Calculated properties

With HSE06, we obtain for Cs2AgGaF6 [Fm-3m] a calculated minimum direct energy gap of 4.729 eV.

With PBEsol, we obtain for LuNbO4 [Cmmm] (remark: doubtful: it includes the strain energy of another functional's geometry) an E_form of -3.08 eV atom⁻¹.

Calculations on Sr2MgB2Se6 [C2/m] with PBEsol yield a lowest zone-centre optic mode frequency (negative when imaginary) of -60.42 cm⁻¹.

Calculations on CsCl-type IrAl with PET-MAD-S 1.6 (machine-learned potential) yield a volume per atom of 13.5 Å3/atom.

With optB88-vdW, we obtain for Ge3C [P3m1] a N(E) within ~0.2 eV of EF of 0.289 states/eV per atom.

Calculations on Nb3AlC2N2 [Cm] with PBE yield a N(E) within ~0.2 eV of EF of 0.386 states/eV per atom.

With r2SCAN, we obtain for KLaZr2O6 [P4/mmm] a calculated minimum direct energy gap of 3.780 eV.

Calculations on ordered In0.5Al0.5N [Cm] with PBEsol yield a ⟨d⟩ from the Al site to its 4 NNs of 1.925 Å.

With PBE, we obtain for AlI3O9 [P63] a calculated minimum direct energy gap of 2.897 eV.

With HSE06, we obtain for InGaAsBi [R3m] a calculated VBM–CBM gap of 0.00 eV.

With r2SCAN+D3(BJ), we obtain for Li3Al2 [R-3m] a N(E) within ~0.2 eV of EF of 0.182 states/eV per atom.

Calculations on AgMnF4 [Pbcn] with PBE+U yield a maximum spin magnetic moment on a single atom of 3.920 Bohr magnetons.

Calculations on elpasolite Cs2NaYCl6 with PBE yield a theoretical density of 3.030 g cm⁻³, an average nearest-neighbor distance of 2.900 Å, a lattice parameter a of 10.90 Å and a ⟨d⟩ from the Y site to its 6 NNs of 2.640 Å. Experimentally, it has a = 10.732 Å (elpasolite (cubic K2NaAlF6 type), powder X-ray diffraction).

With r2SCAN, we obtain for MnO [I-4m2] (+1.5% isotropic strain within the (001) plane) a maximum spin magnetic moment on a single atom of 4.189 Bohr magnetons. As measured, unstrained MnO (Fm-3m) has an ordered moment of 5 μB (for Mn, neutron diffraction).

Calculations on Ge6TeSe5 [Cm] (under uniaxial strain of +2.4% in the [001] direction, other dimensions fixed) with PBEsol yield an energy difference ΔE with respect to the unstrained lattice of 4.079 meV/atom and a uniaxial stress (tension positive) of 2.524 GPa.

Calculations on a sheet of PbSnGeTe4 (+0.8% biaxial strain in its plane) with PW91 yield a calculated VBM–CBM gap of 0.00 eV.

Calculations on Mo2S3Se [P-3m1] with PBE+D3(BJ) yield a total energy with respect to the P3m1-ordered phase of 1.401 meV/atom.

Calculations on Ru6Ir [P-3m1] (at 1.5 GPa) with LDA yield a N(E) within ~0.4 eV of EF of 0.815 states/eV per atom.

Calculations on Mg2HfSnO6 [P4/mmm] with WC yield a conduction-band effective mass of 0.25 mₑ.

Calculations on CuNi [P4/nmm] with r2SCAN yield a total magnetic moment per atom of 0.29 Bohr magnetons per atom.

With LDA, we obtain for fct FePt a total magnetic moment per atom of 1.51 Bohr magnetons per atom. In experiments on it, the net moment is 1.7 μB/atom.

With vdW-DF-cx, we obtain for Rb2PbO3 [Cmc2_1] a volume per atom of 20.6 Å3/atom. Experiment gives it a volume of 20.34 Å³/atom (diffraction).

With PET-OMat-S (machine-learned potential), we obtain for w-BN [P6_3mc] (remark: without LO-TO splitting) an ω_max(Γ) of 1109 cm⁻¹. Experiment gives BN (hexagonal, AA' stacking, P63/mmc) a highest zone-centre phonon of 1366 cm⁻¹ (Raman spectroscopy).

With PBEsol, we obtain for ordered InTe0.5S0.5 [Fmmm] (+1% isotropic strain within the (010) plane) an energy difference ΔE with respect to the unstrained lattice of 0.947 meV/atom and an average in-plane normal stress (+ tensile, − compressive) of 0.535 GPa.